Crystal; Space group; System; Functional; Remark; Result; observed
Ca2PF; Pmmn; +2% biaxial strain in the (001) plane; PBEsol+D3; -; "strain energy per atom 5.442 meV/atom; mean biaxial stress (tension positive) 2.044 GPa"; -
Zn2Ga2Sn2BiSb5; C2; -; PET-OMat-S (machine-learned potential); -; mean atomic volume 32.5 Å^3/atom; -
Ag2PbSiTe4; I-42m; -; r2SCAN meta-GGA; -; conduction-band effective mass 0.76 m₀; -
Be2C3; Pnnm; +2.4% uniaxial strain along [010]; r2SCAN meta-GGA; -; theoretical minimum direct band gap 2.456 eV; -
Cs6H4IBr; C2/m; -; MACE-MPA-0 (machine-learned potential); -; bulk modulus B0 12 GPa; -
LaTiPt2Ge2; P-3m1; -; r2SCAN meta-GGA; -; "mean density of states in a window of roughly ±0.2 eV centred on EF 0.605 states/eV per atom; unscreened plasma energy averaged over polarisation directions 3.350 eV; basal-plane Drude plasma energy ħω_p 3.208 eV; Drude ħω_p (c-axis component) 3.617 eV; product of resistivity and electron mean free path, averaged over directions 19.01 10⁻¹⁶ Ω m²; ab-plane ρ × λ 21.29 10⁻¹⁶ Ω m²"; -
LaYC4; Cmmm; -; r2SCAN meta-GGA; -; lowest zone-centre optic mode frequency (negative when imaginary) 88.76 cm⁻¹; -
InGa3As2Sb2; R3m; -; DFT-LDA; -; formation energy per atom -0.16 eV/atom; -
hexagonal dilithium peroxide; P63/mmc; -; r2SCAN meta-GGA; -; mean atomic volume 7.9 Å^3/atom; volume = 8.37 Å³/atom (diffraction)
TaAl2W6Ti3; Imm2; -; r2SCAN meta-GGA; -; formation energy per atom -0.06 eV/atom; -
A15 V3Sn; Pm-3n; -0.5% biaxial strain in the (001) plane; GGA-PBEsol; -; mean atomic volume 14.7 Å^3/atom; unstrained V3Sn (Pm-3n): volume = 15.35 Å³/atom (diffraction)
VS2; R3m; -3.6% uniaxial strain along [1-100], other dimensions held; HSE06+D3(BJ); doubtful; theoretical band-gap energy 0.23 eV; -